First-principles data

Na₂O₂ (P6̄2m, no. 189) by r²SCAN0 => calculated least direct gap 5.67 eV
Ba₂In₂Se₅ (Pbca, no. 61) by rev-vdW-DF2 => volume 30.8 Å³ per atom [experimental value: volume 30.57 Å³/atom (diffraction)]
YbAgGe (P6̄2m, no. 189) by DFT-HSE06 => spin moment of Yb 0.00 μB [experimental value: ordered moment 1.62 μB (for Yb, neutron diffraction)]
BaNd2CuO5 (P4/mbm) by DFT-HSE06 => energy of formation -2.69 eV per atom
SbTeI (C2/m, no. 12) by r²SCAN-L => volume 38.9 Å³ per atom [experimental value: volume 34.63 Å³/atom (diffraction)]
rutile ZnF₂ (P4₂/mnm, no. 136) by PBE0 => elastic constant C33 201 GPa, elastic constant C44 37.5 GPa, elastic constant C66 81.9 GPa [experimental value: C33 192.2 GPa, C44 39.5 GPa, C66 80.7 GPa]
AlTi₄N₃ MAX phase by vdW-DF2 => elastic constant C33 332 GPa, elastic constant C44 139 GPa, elastic constant C66 134 GPa
wolframite-type MgWO₄ (P2/c, no. 13) by DFT (LDA) => energy of formation -2.77 eV per atom [experimental value: formation enthalpy -1516 kJ/mol (298 K)]
CeNiC₂ (Amm2, no. 38) by HSE06+D3 => lattice constant a 3.809 Å, lattice constant b 4.491 Å, lattice constant c 6.044 Å [experimental value: a = 3.875, b = 4.548, c = 6.16 Å (orthorhombic CeNiC2-type, 300 K, Amm2 setting, powder XRD, on the paper's own axes)]
pyrite CoS₂ by DFT-PBEsol => volume 13.1 Å³ per atom [experimental value: volume 14.16 Å³/atom (295 K, diffraction)]
chalcopyrite CdGeAs₂ (I4̄2d, no. 122) by PBEsol, Reuss's bound at 300 K, on the crystal relaxed again in that => bulk modulus 59 GPa [experimental value: bulk modulus 69.7 GPa]
α-NbO₂ by MS2 => lattice constant a 13.707 Å, lattice constant c 5.993 Å [experimental value: a = 13.7, c = 5.987 Å (low-temperature tetragonal, 298 K)]
K2B4O7 (P-1) by DFT (LDA) => energy of formation -2.70 eV per atom [experimental value: K2B4O7 (phase not stated): formation enthalpy -3326.3 kJ/mol (298 K)]
YB4 (P4/mbm) by PET-MAD (a learned potential that was trained on r²SCAN), at its own relaxed structure and not DFT's => volume 10.2 Å³ per atom [experimental value: volume 10.16 Å³/atom (diffraction)]
perovskite KCuF₃ (I4/mcm, no. 140) by r²SCAN-L => lattice constant a 5.832 Å, lattice constant c 7.851 Å [experimental value: a = 5.855, c = 7.85 Å (tetragonal distorted perovskite, 298 K, larger tetragonal cell, X-ray powder diffraction)]
pyrite-type SiAs₂ by r²SCAN0 => lattice constant a 6.000 Å [experimental value: a = 6.023 Å (diffraction)]